{"compound": "GeSb₂Te₄", "space_group": "#160", "method": "rev-vdW-DF2", "volume [A^3/atom]": 32.3}
{"compound": "ordered Cd₀.₅Zn₀.₅Se", "space_group": "#156", "method": "CHGNet 0.3.0+D3(BJ) (machine-learned potential)", "volume [A^3/atom]": 25.5}
{"compound": "ordered In₀.₂₅Ga₀.₂₅Al₀.₅N", "space_group": "#82", "system": "at 2.5 GPa", "method": "PET-OMAD-S (machine-learned potential)", "volume [A^3/atom]": 11.7}
{"compound": "NiSi₂", "space_group": "#225", "method": "DFT (LDA)", "volume [A^3/atom]": 12.8, "expt.": "volume = 13.17 Å³/atom (diffraction)"}